AFQMC on the volume (with the RPA's size correction and r²SCAN's curve) gives monoclinic AlGaO3 (space group C2/m) a B0 (AFQMC) of 185 GPa and a volume from auxiliary-field quantum Monte Carlo of 9.90 Å^3/atom.
AFQMC on the volume (with the RPA's size correction) gives SrCa(O2)2 (space group C2) a B0 (AFQMC) of 74.9 GPa, a volume from auxiliary-field quantum Monte Carlo of 13.99 Å^3/atom and an auxiliary-field quantum Monte Carlo correction to the volume of 1.0 %.
AFQMC on the volume (with the RPA's size correction) gives cristobalite-type BPO4 a B0 (AFQMC) of 62.7 GPa, a volume from auxiliary-field quantum Monte Carlo of 10.27 Å^3/atom and an auxiliary-field quantum Monte Carlo correction to the volume of -2.3 %. In the lab, it shows a bulk modulus of 56 GPa (powder, high-pressure X-ray diffraction) and a volume of 10.38 Å³/atom (diffraction).
AFQMC on the volume (with the RPA's size correction) gives Ca3SbN (space group Pm-3m) a B0 (AFQMC) of 60.6 GPa, a volume from auxiliary-field quantum Monte Carlo of 22.81 Å^3/atom and an auxiliary-field quantum Monte Carlo correction to the volume of 0.2 %. Experiment gives it a volume of 22.87 Å³/atom (diffraction).
AFQMC on the volume (with the RPA's size correction) gives Al2MgTe4 (space group I-4) a B0 (AFQMC) of 32.1 GPa, a volume from auxiliary-field quantum Monte Carlo of 32.17 Å^3/atom and an auxiliary-field quantum Monte Carlo correction to the volume of -2.3 %.
AFQMC on the volume (with the RPA's size correction) predicts that In2MgN2 (space group R-3m) has a B0 (AFQMC) of 115.5 GPa, a volume from auxiliary-field quantum Monte Carlo of 14.47 Å^3/atom and an auxiliary-field quantum Monte Carlo correction to the volume of -0.6 %.
AFQMC on the volume (with the RPA's size correction) gives orthorhombic ZnGeN2 a B0 (AFQMC) of 182.3 GPa, a volume from auxiliary-field quantum Monte Carlo of 11.46 Å^3/atom and an auxiliary-field quantum Monte Carlo correction to the volume of 1.0 %. As measured, it has a volume of 11.40 Å³/atom (diffraction).
AFQMC on the volume (with the RPA's size correction and r²SCAN's curve) gives cubic antiperovskite Sr3AsN a B0 (AFQMC) of 51.9 GPa and a volume from auxiliary-field quantum Monte Carlo of 26.19 Å^3/atom.
AFQMC on the volume (with the RPA's size correction) predicts that BaZn(CO3)F2 (space group P63/m) has a B0 (AFQMC) of 65.5 GPa, a volume from auxiliary-field quantum Monte Carlo of 12.44 Å^3/atom and an auxiliary-field quantum Monte Carlo correction to the volume of -0.6 %. Measurements on it find a volume of 12.56 Å³/atom (diffraction).
AFQMC on the volume (with the RPA's size correction and r²SCAN's curve) gives Ga2Si2O7 (space group P21/c) a B0 (AFQMC) of 112.5 GPa and a volume from auxiliary-field quantum Monte Carlo of 11.00 Å^3/atom.
AFQMC on the volume (with the RPA's size correction) gives Ba2ZnP2O8 (space group C2/m) a B0 (AFQMC) of 67 GPa, a volume from auxiliary-field quantum Monte Carlo of 16.04 Å^3/atom and an auxiliary-field quantum Monte Carlo correction to the volume of -0.9 %.
AFQMC on the volume (with the RPA's size correction) predicts that CdMgO2 (space group R-3m) has a B0 (AFQMC) of 155.3 GPa, a volume from auxiliary-field quantum Monte Carlo of 11.15 Å^3/atom and an auxiliary-field quantum Monte Carlo correction to the volume of -0.3 %.
AFQMC on the volume (with the RPA's size correction) predicts that Ruddlesden-Popper Ba2SnO4 (space group I4/mmm) has a B0 (AFQMC) of 110.8 GPa, a volume from auxiliary-field quantum Monte Carlo of 16.27 Å^3/atom and an auxiliary-field quantum Monte Carlo correction to the volume of 0.1 %. As measured, Ba2SnO4 (I4/mmm) has a volume of 16.17 Å³/atom (diffraction).
AFQMC on the volume (with the RPA's size correction) gives chalcopyrite BeSiP2 a B0 (AFQMC) of 101 GPa, a volume from auxiliary-field quantum Monte Carlo of 16.57 Å^3/atom and an auxiliary-field quantum Monte Carlo correction to the volume of -0.7 %.
AFQMC on the volume (with the RPA's size correction) gives GaBe2CuSe4 (space group I-42m) a B0 (AFQMC) of 80.2 GPa, a volume from auxiliary-field quantum Monte Carlo of 19.19 Å^3/atom and an auxiliary-field quantum Monte Carlo correction to the volume of -1.1 %.
AFQMC on the volume (with the RPA's size correction) predicts that K2NiF4-type ZrBa2O4 has a B0 (AFQMC) of 111.9 GPa, a volume from auxiliary-field quantum Monte Carlo of 16.84 Å^3/atom and an auxiliary-field quantum Monte Carlo correction to the volume of -0.6 %. In experiments on ZrBa2O4 (I4/mmm), the volume is 17.16 Å³/atom (diffraction).
AFQMC on the volume (with the RPA's size correction and r²SCAN's curve) predicts that AgAsO2 (space group C2) has a B0 (AFQMC) of 46.4 GPa and a volume from auxiliary-field quantum Monte Carlo of 16.79 Å^3/atom.
AFQMC on the volume (with the RPA's size correction) predicts that Ga2ZnS4 (space group P-42m) has a B0 (AFQMC) of 63.5 GPa, a volume from auxiliary-field quantum Monte Carlo of 20.54 Å^3/atom and an auxiliary-field quantum Monte Carlo correction to the volume of -0.9 %.
AFQMC on the volume (with the RPA's size correction) predicts that YRb3F6 (space group I4/mmm) has a B0 (AFQMC) of 19.9 GPa, a volume from auxiliary-field quantum Monte Carlo of 23.18 Å^3/atom and an auxiliary-field quantum Monte Carlo correction to the volume of -1.3 %. When it is measured, the volume is 20.16 Å³/atom (diffraction).
AFQMC on the volume (with the RPA's size correction and r²SCAN+rVV10's curve) predicts that Cd2CaSb2 (space group P-3m1) has a B0 (AFQMC) of 49.1 GPa and a volume from auxiliary-field quantum Monte Carlo of 28.15 Å^3/atom. Measurements on Cd2CaSb2 (P-3m1) find a volume of 28.44 Å³/atom (diffraction).
AFQMC on the volume (with the RPA's size correction) gives MgIn2O4 (space group Imma) a B0 (AFQMC) of 164.9 GPa, a volume from auxiliary-field quantum Monte Carlo of 12.46 Å^3/atom and an auxiliary-field quantum Monte Carlo correction to the volume of -0.6 %.
AFQMC on the volume (with the RPA's size correction and r²SCAN+rVV10's curve) gives CaCd2P2 (space group P-3m1) a B0 (AFQMC) of 65.3 GPa and a volume from auxiliary-field quantum Monte Carlo of 22.06 Å^3/atom. Experiment gives CaCd2P2 (P-3m1) a volume of 22.28 Å³/atom (diffraction).
AFQMC on the volume (with the RPA's size correction and r²SCAN's curve) gives SnZrO4 (space group Cmmm) a B0 (AFQMC) of 218.9 GPa and a volume from auxiliary-field quantum Monte Carlo of 12.36 Å^3/atom.
AFQMC on the volume (with the RPA's size correction) predicts that Mg2AsF (space group P21/m) has a B0 (AFQMC) of 42.2 GPa, a volume from auxiliary-field quantum Monte Carlo of 16.90 Å^3/atom and an auxiliary-field quantum Monte Carlo correction to the volume of -0.5 %.
AFQMC on the volume (with the RPA's size correction) predicts that Ba2ScSbO6 (space group Fm-3m) has a B0 (AFQMC) of 157.2 GPa, a volume from auxiliary-field quantum Monte Carlo of 13.77 Å^3/atom and an auxiliary-field quantum Monte Carlo correction to the volume of -0.9 %.
AFQMC on the volume (with the RPA's size correction) gives Zn2TeO5 (space group C2/c) a B0 (AFQMC) of 151.2 GPa, a volume from auxiliary-field quantum Monte Carlo of 11.13 Å^3/atom and an auxiliary-field quantum Monte Carlo correction to the volume of -0.4 %.
AFQMC on the volume (with the RPA's size correction and r²SCAN+rVV10's curve) gives Al2S3 (space group Imm2) a B0 (AFQMC) of 37.9 GPa and a volume from auxiliary-field quantum Monte Carlo of 21.39 Å^3/atom.
AFQMC on the volume (with the RPA's size correction) predicts that Al2Se2S (space group Imm2) has a B0 (AFQMC) of 35 GPa, a volume from auxiliary-field quantum Monte Carlo of 23.65 Å^3/atom and an auxiliary-field quantum Monte Carlo correction to the volume of -3.0 %.
AFQMC on the volume (with the RPA's size correction) gives Al2SrSe4 (space group Cccm) a B0 (AFQMC) of 36.2 GPa, a volume from auxiliary-field quantum Monte Carlo of 26.40 Å^3/atom and an auxiliary-field quantum Monte Carlo correction to the volume of -2.7 %.
AFQMC on the volume (with the RPA's size correction) predicts that Sr3PN (space group Pm-3m) has a B0 (AFQMC) of 53.8 GPa, a volume from auxiliary-field quantum Monte Carlo of 25.60 Å^3/atom and an auxiliary-field quantum Monte Carlo correction to the volume of -0.6 %.
AFQMC on the volume (with the RPA's size correction) gives BiScB2O6 (space group R-3) a B0 (AFQMC) of 148.5 GPa, a volume from auxiliary-field quantum Monte Carlo of 11.32 Å^3/atom and an auxiliary-field quantum Monte Carlo correction to the volume of 0.1 %.
AFQMC on the volume (with the RPA's size correction) predicts that Al2ScCON (space group R-3m) has a B0 (AFQMC) of 188 GPa, a volume from auxiliary-field quantum Monte Carlo of 11.18 Å^3/atom and an auxiliary-field quantum Monte Carlo correction to the volume of 0.5 %.